Simulation summary

AlSb (space group F-43m), at 1 GPa by PBE0 => calculated band gap E_g 2.5 eV [expt.: AlSb (zincblende, F-43m) at ambient pressure: band gap 1.6 eV (0 K)]
c-BN, at 6 GPa by r²SCAN => CBM effective mass 0.37 m0
InBSbP (space group P3m1) by PBE => calculated band gap E_g 0.0 eV
HfRhCoAl (space group P4mm), on the lattice of TiRhCoAl by PBEsol => phonon-limited basal-plane resistivity at 300 K 25.45 μΩ-cm, phonon-limited electrical resistivity ρ_c at 300 K 23.93 μΩ-cm, electron MFP at 300 K 8.098 nm
B3 ZnO, -2% biaxial strain in the (001) plane by r²SCAN => CBM effective mass 0.18 m0 [expt.: unstrained ZnO (wurtzite, P63mc): electron mass 0.24 m_e]
ScInN2 (space group P-4m2) by WC => CBM effective mass 0.27 m0
KSnSb (space group P63mc) by GW (G0W0 from PBE) => calculated minimum vertical band gap 0.744 eV
alpha-Sn (space group Fd-3m), -2.4% uniaxial strain along [110] by r²SCAN => average volume per atom 35 Å^3/atom [expt.: unstrained Sn (Fd-3m): volume 34.19 Å³/atom (diffraction)]
LaAuGe (space group P63mc), +0.8% uniaxial strain along [0001] by PBEsol (remark: doubtful) => near-Fermi-level density of states (DOS, window half-width ≈ 0.2 eV) 0.201 states/eV per atom
B2 PdCu (space group Pm-3m), +3% biaxial strain in the (110) plane by r²SCAN => ⟨v_F⟩ 4.438 10⁵ m/s, intraband plasma frequency ω_p (isotropic average) 5.878 eV, ⟨ρλ⟩ (orientational average) 10.37 10⁻¹⁶ Ω m², energy difference ΔE with respect to the unstrained lattice 18.56 meV atom⁻¹, ⟨σ_∥⟩ (tension positive) 6.952 GPa
L12 YPt3 (space group Pm-3m) by PET-MAD-S 1.6 (machine-learned potential) => longitudinal wave speed c_L in a polycrystal 3.905 km/s, speed of sound (shear waves, polycrystal) 2.065 km/s, θ_D from the mean sound velocity 265.6 K
cubic AlAs, +1.6% uniaxial strain along [001], other dimensions held by PET-OMAD-S (machine-learned potential) => energy difference ΔE with respect to the unstrained lattice 1.862 meV atom⁻¹, uniaxial stress (tension positive) 1.602 GPa
cubic AlP, at 1.5 GPa by PET-MAD-S 1.6 (machine-learned potential) => average lattice thermal conductivity at 300 K 122.6 W/(m·K), direction-averaged lattice contribution to the thermal conductivity at 300 K with every element isotopically pure 122.6 W/(m·K) [expt.: AlP (zincblende, F-43m) at ambient pressure: thermal conductivity 0.9 W/(cm K), or 90 W/(m K)]
TaNbCN (space group P3m1) by WC => near-Fermi-level density of states (DOS, window half-width ≈ 0.2 eV) 0.605 states/eV per atom, ⟨v_F⟩ 3.354 10⁵ m/s
ScAlN2 (space group P3m1) by GW (G0W0 from PBE) => calculated minimum vertical band gap 4.545 eV
BaAg2S2 (space group P-3m1) by PBEsol => formation energy per atom -0.9 eV/atom